DFT results

Compound & Symmetry & Case & Method & Result & experimental value \\
\hline
Ba2Pt2InSnGe4 & P4mm & 1 + 1 superlattice & HISS & calculated E$_{gap}$ 0.00 eV & - \\
NaSrZnBi & F-43m & - & WC & formation energy per atom -0.41 eV atom⁻¹ & - \\
wurtzite GaAs & - & - & MACE-MPA-0+D3(BJ) (machine-learned potential) & elastic tensor component C$_{44}$ 28.21 GPa; isotropic Poisson ratio (VRH) 0.303; empirically predicted hardness H$_{V}$ 5.235 GPa; isotropic aggregate V$_{P}$ 4.840 km/s; transverse sound velocity v$_{t}$ of the polycrystalline aggregate 2.574 km/s; θ$_{D}$^el 301.3 K & GaAs (F-43m): Poisson's ratio 0.24, Knoop hardness 7.35 GPa (Knoop microindentation), longitudinal speed of sound 5.24 km/s, transverse speed of sound 3.35 km/s (300 K); GaAs (zincblende, F-43m): Debye temperature 344 K (300 K) \\
Li2Nb2FeRuPb2 & P-4m2 & 2 + 2 superlattice & r2SCAN & directional harmonic mean hole mass ⟨1/m$_{h}$*⟩⁻¹ 0.801 m_0 & - \\
LiCuSiS3 & P1 & 1 + 1 superlattice & PBEsol & formation energy per atom -0.77 eV atom⁻¹ & - \\
Cu$_{3}$Ni$_{3}$C$_{2}$ & #148 & 2 + 2 superlattice & PBEsol & volume 10.1 Å³ per atom & - \\
Ag2ZnGeTe4 & I-4 & - & r2SCAN & lattice parameter a 6.349 Å; c-axis lattice parameter 12.10 Å; ρ 5.883 g/cc; average nearest-neighbor distance 2.667 Å; mean nearest-neighbour (NN) distance of silver for a coordination number of 4 2.782 Å & - \\
La$_{2}$Pd$_{2}$Ga$_{4}$SiGe & #31 & 2 + 2 superlattice & PBEsol & electronic density of states near the Fermi level (within about 0.4 eV) 0.273 states/eV per atom & - \\
InCl & Fm-3m & - & PET-OMat-S (machine-learned potential) & formation energy per atom -0.95 eV atom⁻¹ & InCl (cubic, P213): formation enthalpy -186.2 kJ/mol, or -0.9649 eV/atom (298 K) \\
RhAl$_{2}$Cu$_{2}$ & #85 & 2 + 2 superlattice & BEEF-vdW & formation energy per atom -0.41 eV atom⁻¹ & - \\
IrCo4 & C2/m & - & r2SCAN & electronic density of states near the Fermi level (within about 0.4 eV) 0.931 states/eV per atom; DOS spin polarization near E$_{F}$ -56.25 %; maximum local spin moment 1.906 μ_B & - \\
Hf$_{2}$IrPdSi$_{2}$ & #14 & 2 + 2 superlattice & LDA & electronic density of states near the Fermi level (within about 0.4 eV) 0.462 states/eV per atom & - \\
Y$_{8}$ON & #5 & 1 + 1 superlattice & PBEsol & calculated E$_{gap}$ 0.00 eV & - \\
PtRhIn$_{4}$ & #59 & 2 + 2 superlattice & r2SCAN & volume 21.6 Å³ per atom & - \\
La$_{2}$AuZnSiGe & #156 & 2 + 2 superlattice & PET-MAD-S 1.6 (machine-learned potential) & G$_{VRH}$ 39.74 GPa; isotropic Young's modulus in the Voigt–Reuss–Hill (VRH) scheme 100.9 GPa; isotropic Poisson ratio (VRH) 0.269; isotropic aggregate V$_{P}$ 4.071 km/s; transverse sound velocity v$_{t}$ of the polycrystalline aggregate 2.287 km/s; θ$_{D}$^el 265.1 K & - \\
VNiSi & #194 & - & r2SCAN & volume 11.8 Å³ per atom & - \\
ZrGeO4 & I41/amd & - & MS2 & calculated E$_{gap}$ 4.84 eV & - \\
Fe$_{4}$InGa & #164 & 2 + 2 superlattice & HSE06 & electronic density of states near the Fermi level (within about 0.4 eV) 0.262 states/eV per atom; DOS spin polarization near E$_{F}$ -10.97 %; maximum local spin moment 2.877 μ_B & - \\
Li$_{2}$AuSb & #216 & - & PET-MAD-S 1.6 (machine-learned potential) & volume 17.5 Å³ per atom & volume 16.71 Å³/atom (diffraction) \\
Cs2Cd2PBi & P4mm & - & WC & calculated E$_{gap}$ 0.00 eV & - \\
YLuLa$_{6}$O$_{2}$ & #123 & 1 + 1 superlattice & r²SCAN+D3(BJ)-ATM & electronic density of states near the Fermi level (within about 0.4 eV) 0.886 states/eV per atom & - \\
MnIr5 & Cmmm & - & PBEsol & electronic density of states near the Fermi level (within about 0.4 eV) 0.902 states/eV per atom; DOS spin polarization near E$_{F}$ 20.06 %; maximum local spin moment 2.221 μ_B & - \\
AlGaSSe$_{2}$ & #44 & 1 + 1 superlattice & HSE06 & threshold energy for strong absorption (10 per micrometer) 4.371 eV; reflectivity at 589 nm 15.28 %; index of refraction n for 589 nm light 2.283; k at 589 nm 0.000; index of refraction n for 193 nm light 2.639; k at 193 nm 1.526 & - \\
AlAs & #136 & - & sX-LDA & threshold energy for strong absorption (10 per micrometer) 3.049 eV; reflectivity at 589 nm 27.45 %; index of refraction n for 589 nm light 3.201; k at 589 nm 0.005; index of refraction n for 193 nm light 1.608; k at 193 nm 2.728 & AlAs (zincblende, F-43m): refractive index 3.1 (300 K) \\